First-principles data

* BaSrHfTiO6 [Pmm2]: LDA minimum optical phonon frequency ω<sub>min</sub> at the Γ point (imaginary modes negative) 70.94 cm⁻¹, orientationally averaged electronic relative permittivity ε<sub>r</sub>,∞ 5.179, static refractive index n(0) averaged over directions 2.276
* ordered GeS<sub>1.75</sub>Se<sub>0.25</sub> [P3m1, no. 156]: HSE06 (remark: doubtful: the step to a band edge, which was taken from another method's bands, may not hold here) calculated bandgap 0.3 eV
* ordered Zr<sub>0.5</sub>Ti<sub>0.5</sub>Si<sub>2</sub> [F222, no. 22], +1.6% strain applied along the [010] axis: PBEsol electronic DOS in a window of about ±0.2 eV centered on the Fermi energy 0.362 states/eV per atom
* Zn<sub>2</sub>Ta [Fd-3m, no. 227], -0.5% strain applied along the [111] axis: LDA (VWN) (remark: doubtful: it includes the strain energy of another functional's geometry) strain energy -2.402 meV per atom
* NiCo<sub>2</sub>Ru [P3m1, no. 156]: PBEsol cell volume per atom 11 A^3/atom
* GaAs, -0.75% equibiaxial strain in (110): bond-order (force field) cell volume per atom 22 A^3/atom; vs measured: unstrained GaAs (F-43m): volume 22.59 Å³/atom (diffraction)
* Na3OCl [Pm-3m], +2% biaxial strain in the (001) plane: PBE orientationally averaged electronic relative permittivity ε<sub>r</sub>,∞ 2.881, static refractive index n(0) averaged over directions 1.697, birefringence Δn (n<sub>e</sub> − n<sub>o</sub>) -0.006
* ordered Sn<sub>0.25</sub>Si<sub>0.75</sub>O<sub>2</sub> [C2, no. 5], with the lattice vectors of GeSi<sub>3</sub>O<sub>8</sub>: PBE calculated bandgap 3.5 eV
* cubic perovskite TiPbO<sub>3</sub>, input space group Pmmm, No. 47: AM05 calculated bandgap 1.6 eV
* ordered In<sub>0.25</sub>Sc<sub>0.25</sub>Al<sub>0.5</sub>N [Pm, no. 6]: PET-MAD-S 1.6 (machine-learned potential) bulk elastic modulus 172 GPa
* SnHfCa<sub>2</sub>O<sub>6</sub> [C2/m, no. 12]: SevenNet-0+D3(BJ) (machine-learned potential) cell volume per atom 13 A^3/atom
* InAg [C2/m, no. 12]: PBEsol electronic DOS in a window of about ±0.2 eV centered on the Fermi energy 0.318 states/eV per atom, mean Fermi speed 12.13 10⁵ m/s
* MoW<sub>4</sub>V<sub>3</sub>Zr<sub>2</sub> [Cmm2, no. 35], uniaxial ε_[010] = +3%, ε<sub>⊥</sub> = 0: PBEsol electronic DOS in a window of about ±0.2 eV centered on the Fermi energy 0.963 states/eV per atom, strain energy 12.96 meV per atom, uniaxial normal stress (compression negative) 8.826 GPa
* cubic BAs [F-43m], at 3 GPa: MS2 cell volume per atom 13 A^3/atom; vs measured: BAs (F-43m) at ambient pressure: volume 13.63 Å³/atom (diffraction)
* BC8 Sn, -1% strain applied along the [001] axis: PBEsol cell volume per atom 31 A^3/atom; vs measured: unstrained Sn (I41/amd): volume 27.06 Å³/atom (298 K, diffraction)
* Ge<sub>3</sub>C [P3m1, no. 156]: PBE (remark: without LO-TO splitting) maximum zone-center phonon frequency (no LO-TO splitting) 712 cm⁻¹